## B2 RuGa (Pm-3m)
GGA-PBE results
average DOS within approximately ±0.2 eV of the Fermi level: 0.868 states/eV per atom
Fermi velocity averaged over the Fermi surface: 4.920 10⁵ m/s
Drude plasma energy ħω_p averaged over directions: 7.516 eV
ρ0λ averaged over transport directions: 5.723 10⁻¹⁶ Ω m²

## GaCu (P3m1)
r2SCAN meta-GGA results
average DOS within approximately ±0.2 eV of the Fermi level: 0.286 states/eV per atom
Fermi velocity averaged over the Fermi surface: 9.251 10⁵ m/s
Drude plasma energy ħω_p averaged over directions: 8.843 eV
in-plane Drude plasma frequency: 9.189 eV
Drude ħω_p (c-axis component): 8.107 eV
ρ0λ averaged over transport directions: 7.787 10⁻¹⁶ Ω m²

## fcc Ca, (111) in-plane biaxial strain of +1%
r2SCAN meta-GGA results
average DOS within approximately ±0.2 eV of the Fermi level: 1.199 states/eV per atom
Fermi velocity averaged over the Fermi surface: 4.699 10⁵ m/s
Drude ħω_p (c-axis component): 4.794 eV
ρ0λ averaged over transport directions: 12.61 10⁻¹⁶ Ω m²
basal-plane ρλ: 12.95 10⁻¹⁶ Ω m²
ρλ product along [001]: 11.97 10⁻¹⁶ Ω m²

## ZnSiO3 (R-3c)
GGA-PBEsol results
lowest ω_opt(Γ) (< 0 if imaginary): 83.46 cm^-1
mean electronic dielectric constant ε∞: 3.910
static refractive index n(0) averaged over directions: 1.977
birefringence (ne − no): -0.033
experimental value: ZnSiO3 (amorphous): refractive index = 1.65 (at 589 nm)

## rock salt ZnO (Fm3̄m)
GGA-PBEsol results
direction-averaged lattice contribution to the thermal conductivity at 300 K: 9.639 W/m-K
directionally averaged lattice thermal conductivity at 300 K without isotope scattering: 9.766 W/m-K
experimental value: ZnO (wurtzite, P63mc): thermal conductivity = 60 W/(m K) (300 K)

## GeSiC₂ (R3m), (112̄0) in-plane biaxial strain of -3.6%
SevenNet-l3i5 (machine-learned potential) results
E_strained − E_unstrained: 34.51 meV/atom
half-trace of the in-plane stress tensor (compression negative): -13.43 GPa

## O3-NaCoO2 (R-3m)
GGA-PBEsol results
calculated minimum vertical band gap: 0.916 eV

## InAlSb2 (R3m)
PET-OMAD-S (machine-learned potential) results
ΔHf: -0.08 eV/atom

## GaP, under an applied pressure of 4 GPa
DFT-LDA results
calculated bandgap energy: 1.38 eV
experimental value: GaP (cubic, F-43m) at ambient pressure: band gap = 2.26 eV (300 K)

## PbTiO₃ (P4mm), under an applied pressure of 12 GPa
r2SCAN meta-GGA results
V/N: 11.6 A^3/atom
experimental value: PbTiO3 (P4mm) at ambient pressure: volume = 12.67 Å³/atom (158 K, diffraction)

## KTaO₃ (Pm3̄m)
GGA-PBEsol results
calculated minimum vertical band gap: 2.706 eV
experimental value: smallest direct gap = 4.35 eV (single crystal, spectroscopic ellipsometry)

## zinc blende ZnS, shear strain of +6.75% between the [001] and [110] directions
HSE06@PBE results
calculated minimum vertical band gap: 3.150 eV
experimental value: unstrained ZnS (sphalerite, F-43m): band gap = 3.6 eV

## Pt₂GeSi (P4mm)
MACE-MPA-0 (machine-learned potential) results
stiffness matrix element C44: 50.94 GPa
Hill-averaged Poisson ratio: 0.352
longitudinal sound velocity vl (polycrystalline): 4.392 km s⁻¹
polycrystalline transverse sound velocity: 2.100 km s⁻¹
ΘD (elastic): 283.3 K

## Ti₂AlN MAX phase
GGA-PBEsol results
ρab (phonon-limited, 300 K): 16.52 μΩ cm
phonon-induced electrical resistivity in the c direction at 300 K: 22.41 μΩ cm
electron-phonon coupling constant λ: 0.265
average distance an electron travels between collisions at 300 K: 8.695 nm
experimental value: resistivity = 25 μΩ cm (300 K, residual resistivity ratio 8.6), resistivity = 25 μΩ cm (ceramic)

## Sr2Bi (I4/mmm)
PET-OMAD-S (machine-learned potential) results
shear modulus (VRH average): 19.92 GPa
E_Hill: 47.55 GPa
stiffness matrix element C11: 46.12 GPa
stiffness matrix element C12: 13.12 GPa
stiffness matrix element C13: 11.64 GPa
stiffness matrix element C33: 71.23 GPa

## WC-type TaN
r2SCAN meta-GGA results
average DOS within approximately ±0.2 eV of the Fermi level: 0.028 states/eV per atom

## Cd₃HgTe₄ (P4̄3m)
r2SCANh results
remark: doubtful: it includes the strain energy of another functional's geometry
E_mix (ref. CdTe and HgTe, both F4̄3m): 4.000 meV/atom

## TaNbC (P3m1)
LDA+SOC results
calculated bandgap energy: 0.00 eV

## TaMo2Pt (P42/mmc)
PET-MAD-S 1.6 (machine-learned potential) results
lowest ω_opt(Γ) (< 0 if imaginary): 38.23 cm^-1

## CdSb₂O₆ (P3̄1m), at the lattice parameters of PbSb₂O₆
GGA-PBEsol results
calculated minimum vertical band gap: 1.343 eV

## Zn₂STe (P3m1)
Stillinger-Weber (force field) results
V/N: 24.3 A^3/atom

## alpha-Sc, -4.5% [0001] uniaxial strain
GGA-PBE results
remark: without LO-TO splitting
highest phonon wavenumber at q = 0 (without LO–TO splitting): 270 cm^-1
experimental value: unstrained Sc (P63/mmc): highest zone-centre phonon = 230.5 cm⁻¹ (inelastic neutron scattering)

## Heusler LiPd₂Ge
GGA-PBEsol results
cell parameter a: 5.988 Å
theoretical density: 9.047 g/cm3
avg. NN distance rNN: 2.593 Å
minimum distance from Ge to its nearest neighbors: 2.593 Å
longest Ge bond length in the first coordination shell: 2.593 Å
experimental value: a = 6.008 Å (Heusler L21, 300 K, powder XRD)

## AgCuAl (P3m1)
DFT-LDA results
stiffness matrix element C13: 89.26 GPa
stiffness matrix element C33: 233.2 GPa
stiffness matrix element C44: 39.76 GPa
Hill-averaged Poisson ratio: 0.359
longitudinal sound velocity vl (polycrystalline): 4.881 km s⁻¹
polycrystalline transverse sound velocity: 2.291 km s⁻¹